Calculated properties

- Cu2AgSbTe4 in I-42m, No. 121: r²SCAN (remark: without LO-TO splitting) maximum zone-center phonon frequency (no LO-TO splitting) 172 cm^-1
- ZnBeB in F-43m, No. 216: SevenNet-l3i5 (machine-learned potential) (remark: without LO-TO splitting) maximum zone-center phonon frequency (no LO-TO splitting) 528 cm^-1
- RuHf4 in I4/m, No. 87: PET-MAD-S 1.6 (machine-learned potential) (remark: without LO-TO splitting) maximum zone-center phonon frequency (no LO-TO splitting) 152 cm^-1
- CdPt5P in P4/mmm, on the lattice of MgPt5P: PET-OMat-S (machine-learned potential) (remark: without LO-TO splitting) maximum zone-center phonon frequency (no LO-TO splitting) 329 cm^-1
- TiAg2S3 in Cmc21, No. 36: PBEsol (remark: without LO-TO splitting) maximum zone-center phonon frequency (no LO-TO splitting) 429 cm^-1
- Mg2PdNi in P4/mmm: r²SCAN (remark: without LO-TO splitting) maximum zone-center phonon frequency (no LO-TO splitting) 328 cm^-1
- Sr2CaSbBr2Cl in P4/mmm: PBEsol (remark: without LO-TO splitting) maximum zone-center phonon frequency (no LO-TO splitting) 196 cm^-1
- InGa3P3As in R3m: PBEsol (remark: without LO-TO splitting) maximum zone-center phonon frequency (no LO-TO splitting) 362 cm^-1
- AlRu3Ti2 in P4/mmm, No. 123, +3.6% (001) biaxial strain, out-of-plane dimension fixed: r²SCAN (remark: without LO-TO splitting) maximum zone-center phonon frequency (no LO-TO splitting) 350 cm^-1
- Ge5C3 in Cm, No. 8, ε_biax = -1% in the (001) plane: PET-OMat-S (machine-learned potential) (remark: without LO-TO splitting) maximum zone-center phonon frequency (no LO-TO splitting) 957 cm^-1
- Hg4OTe3 in P3m1: r²SCAN (remark: without LO-TO splitting) maximum zone-center phonon frequency (no LO-TO splitting) 404 cm^-1
- Sn4AuPdMg2Ba4 in Imm2, No. 44: PBEsol (remark: without LO-TO splitting) maximum zone-center phonon frequency (no LO-TO splitting) 269 cm^-1
- Mg2Zn2S3Te in Amm2, at 2 GPa: HSE06 (remark: without LO-TO splitting) maximum zone-center phonon frequency (no LO-TO splitting) 400 cm^-1
- alpha-vanadia, +4.5% uniaxial strain parallel to [010]: HSE06 (remark: doubtful: it relaxed to a cell whose proportions differ from the given one's by over 8%; without LO-TO splitting) maximum zone-center phonon frequency (no LO-TO splitting) 1125 cm^-1 [lab value: unstrained V2O5 (layered V2O5 (PDF 41-1426), Pmmn): highest zone-centre phonon 996 cm⁻¹ (powder, operando Raman spectroscopy)]
- KLi2LaP2 in P-3m1: LDA (remark: without LO-TO splitting) maximum zone-center phonon frequency (no LO-TO splitting) 413 cm^-1
- TlRb4F5 in I4, No. 79: PET-MAD-S 1.6 (machine-learned potential) (remark: without LO-TO splitting) maximum zone-center phonon frequency (no LO-TO splitting) 215 cm^-1
- Sr4PtAu in P4/mmm: r²SCAN (remark: without LO-TO splitting) maximum zone-center phonon frequency (no LO-TO splitting) 140 cm^-1
- YAgZnAl2 in I4mm: r²SCAN (remark: without LO-TO splitting) maximum zone-center phonon frequency (no LO-TO splitting) 293 cm^-1
- Mn2CaP2 in P-3m1, No. 164, -1.5% uniaxial strain parallel to [0001]: SevenNet-l3i5 (machine-learned potential) (remark: without LO-TO splitting) maximum zone-center phonon frequency (no LO-TO splitting) 355 cm^-1
- WHfGe2Si2 in P4mm, No. 99: PET-OMAD-S (machine-learned potential) (remark: without LO-TO splitting) maximum zone-center phonon frequency (no LO-TO splitting) 352 cm^-1
- AlCo2Ge in P4/mmm, No. 123: PBEsol (remark: without LO-TO splitting) maximum zone-center phonon frequency (no LO-TO splitting) 354 cm^-1
- GaAl3As2Bi2 in P3m1: PET-MAD-S 1.6 (machine-learned potential) (remark: without LO-TO splitting) maximum zone-center phonon frequency (no LO-TO splitting) 349 cm^-1
- Zn3BeSe4 in I-42m, No. 121: PBEsol (remark: without LO-TO splitting) maximum zone-center phonon frequency (no LO-TO splitting) 480 cm^-1
- AuSr2O2Br in R-3m, No. 166, at the lattice parameters of Sr2AgO2Br: PBEsol (remark: without LO-TO splitting) maximum zone-center phonon frequency (no LO-TO splitting) 591 cm^-1